First-principles data

cubic ReO3 (space group Pm-3m), +2% uniaxial strain along [001] / DFT (PBEsol) / volume 13.6 Å^3/atom; vs measured: unstrained ReO3 (Pm-3m): volume 13.02 Å³/atom (diffraction)
ordered ZnSi0.5Ge0.5N2 (space group Pc, #7), +1% (001) biaxial strain / DFT (PBEsol) / volume 10.9 Å^3/atom
AgIn (space group P-6m2, #187), -1% (11-20) biaxial strain / DFT (PBEsol) / volume 19.8 Å^3/atom
HfTiNbN3 (space group I4mm, #107) / DFT (PBE) / volume 10.9 Å^3/atom
ZrWTe8 (space group P422, #89) / PET-OMat-S (machine-learned potential) / volume 30.4 Å^3/atom
InAlSb2 (space group P-4m2), -2.25% biaxial strain in the (001) plane / TPSS / volume 31.9 Å^3/atom
VW2N3 (space group R32, #155), -1.2% (0001) biaxial strain / PET-OMat-S (machine-learned potential) / volume 9.7 Å^3/atom
MnFeNi (space group I4mm, #107) / MACE-MPA-0 (machine-learned potential) / volume 11.4 Å^3/atom
RuPtNiSi6 (space group P3m1, #156) / vdW-DF-C09 / volume 14.9 Å^3/atom
Mo3Ni (space group Pm-3m, #221) / MACE-MPA-0 (machine-learned potential) / volume 14.4 Å^3/atom
Cs2Pb2Cl3Br3 (space group P4mm), at 0.5 GPa / DFT (PBEsol) / volume 37.5 Å^3/atom
ordered Cd0.5Hg0.5S0.5Te0.5 (space group R3m, #160) / TPSS / volume 31.4 Å^3/atom
Cu3Co (space group Fm-3m, #225) / DFT (PBE) (remark: not the ground state) / volume 11.8 Å^3/atom
PtNi3 (space group R-3m, #166) / EAM (force field) / volume 11.8 Å^3/atom
Co2HfGa2 (space group I4/mmm, #139) / SevenNet-l3i5 (machine-learned potential) / volume 14.6 Å^3/atom
ScV2N2I (space group P-6m2, #187) / optB88-vdW / volume 14.4 Å^3/atom